1. Pd4Au2Cu5 (C2/m), (100) surface, 12.8 Å film: HSE06 hybrid DFT (remark: doubtful) density of states within about 0.2 eV of the Fermi energy 0.241 states/eV per atom
2. MgY₂CoO₆ (112̄0) (R3̄, #148), t_film = 10.8 Å: vdW-DF2 (remark: doubtful: it includes the strain energy of another functional's geometry) surface energy per unit area 1.2 J m-2
3. RbLiBr₂ (100) (P4/nmm, #129), t_film = 10.0 Å: PBEsol+D3(BJ) ionization potential (IP) 6.1 eV
4. K3Nb2BiO9 (P-3m1), neutral K vacancy (site 1 of 2), 30-atom cell, from the pure elements: DFT (PBEsol) (remark: doubtful) E_f 4.6 eV
5. Sr₃ZnPtO₆ (R3̄c, #167), Sb_Pt defect, 1 out of 4: r2SCAN meta-GGA lattice constant a 9.664 Å, c-axis length 11.26 Å, average distance from the impurity site to the 6 nearest atoms 1.990 Å, change in average atomic volume 1.453 %
6. YTlSeTe (P6̄m2, #187), Seᵢ⁰ defect, simulation box of 32 atoms: TASK calculated largest gap near EF 1.806 eV, calculated electronic gap between occupied and empty levels 1.806 eV
7. SnGe₁₀Si (Cm, #8), Va_Ge⁰ defect (site 5 of 10), relative to the pure elements, supercell of 36 atoms: HSE06 hybrid DFT (remark: doubtful: it includes the strain energy of another functional's geometry) E_f 1.8 eV
8. Pd₂Si (P4/nmm, #129): r2SCAN meta-GGA E_f -0.6 eV atom⁻¹; vs experiment: Pd2Si (P-62m): formation enthalpy -240 kJ/mol (298 K)
9. Rh₃Cu₃S₈ (R3̄m, #166), P_S defect (next to 1 Cu and 3 Rh), with 12.5% phosphorus: r²SCAN+D3(BJ)-ATM density of states within about 0.4 eV of the Fermi energy 0.650 states/eV per atom
10. Ag₃Al₅ (P1, #1), Va_Al⁰ defect (site 5 of 5), simulation box of 32 atoms: r2SCAN meta-GGA average outward breathing displacement of the defect's nearest neighbours -0.033 Å, largest host-atom relaxation distance 0.075 Å
11. PdSeS (P3m1, #156): r²SCAN+rVV10 density of states within about 0.4 eV of the Fermi energy 0.331 states/eV per atom
12. Co₅Ga₄Al (110) (P4/mmm, #123), t_film = 8.0 Å: HSE06 hybrid DFT vacuum work function 4.8 eV
13. AgTlO₂ (112̄0) (R3̄m, #166), t_film = 8.6 Å: HSE06 hybrid DFT calculated lowest direct bandgap 0.913 eV
14. YRhPtSi₂ (Cmme, #67): r²SCAN+SOC density of states within about 0.4 eV of the Fermi energy 0.324 states/eV per atom
15. K₅Na₃O₄ (Imm2, #44): DFT-LDA (remark: doubtful) hole eff. mass (directional harmonic avg.) 3.534 m₀
16. CdZnGeO4 (Cm), neutral O vacancy (site 2 of 8), 28-atom cell, from the pure elements: SevenNet-l3i5+D3(BJ) (machine-learned potential) E_f 3.2 eV
17. β-SrHN (010), t_film = 5.8 Å: vdW-DF-cx electron affinity χ 2.2 eV
18. BaGdO₂ (112̄0) (R3̄m, #166), t_film = 5.3 Å: DFT (PBEsol) calculated band gap 0.0 eV
19. zinc-blende CuCl (F4̄3m, #216): DFT-LDA cell volume per atom 18 Å^3/atom; vs experiment: volume 19.90 Å³/atom (diffraction)
20. NaLiScSbS₄ (P2/m, #10): DFT (PBEsol) hole eff. mass (directional harmonic avg.) 0.298 m₀, VRH shear modulus G 32.81 GPa, E_VRH 81.29 GPa, highest zone-center phonon frequency of the computed cell 311.8 cm-1, mixing enthalpy with respect to P2/m Na₂ScSbS₄ and P2/m Li₂ScSbS₄ 0.228 meV per atom, Poisson's ratio νH in the Hill approximation 0.239
21. V₄Al₃ (100) (I4/mmm, #139), t_film = 4.7 Å: r2SCAN meta-GGA density of states within about 0.2 eV of the Fermi energy 0.648 states/eV per atom
22. Cd₅ZnS₅Se (R3, #146), Br_S defect (site 3 of 3), 1 out of 10: r2SCAN meta-GGA substitution energy E_sub 1.1 eV
23. FePd₅Cu₆ (001) (Immm, #71), t_film = 11.5 Å: WC vacuum work function 4.8 eV
24. Cr₈Ru (110) (I4/mmm, #139), t_film = 18.1 Å: optB86b-vdW (remark: doubtful: it includes the strain energy of another functional's geometry) surface energy per unit area 3.8 J m-2
25. SnZrNb₂S₈ (P2/m, #10): rVV10 density of states within about 0.4 eV of the Fermi energy 0.458 states/eV per atom
26. Ba4Cd2AsP3 (Cm): r2SCAN meta-GGA E_f -1.1 eV atom⁻¹
27. BaIn₄Sb₂ (C2/m, #12): DFT (PBEsol) density of states within about 0.4 eV of the Fermi energy 0.344 states/eV per atom
28. Tl₂HgSiSe₄ (100) (I4̄2m, #121), t_film = 11.9 Å: SG4 calculated band gap 0.9 eV
29. Cd₄ZnS₄Te (100) (I4̄m2, #119), t_film = 4.1 Å: BEEF-vdW (remark: doubtful: it includes the strain energy of another functional's geometry) surface energy per unit area 0.3 J m-2
30. TaAu5 (P-62m), (10-10) surface, 12.8 Å film: HSE12s (remark: doubtful: it includes the strain energy of another functional's geometry) surface energy per unit area 1.4 J m-2
31. FeSb2O6, (100) film, about 9 Å thick: r2SCAN meta-GGA total magnetic moment per atom 0.5 μB per atom
32. La₅InTe₄ (I4/m, #87): HSE06 hybrid DFT density of states within about 0.4 eV of the Fermi energy 0.366 states/eV per atom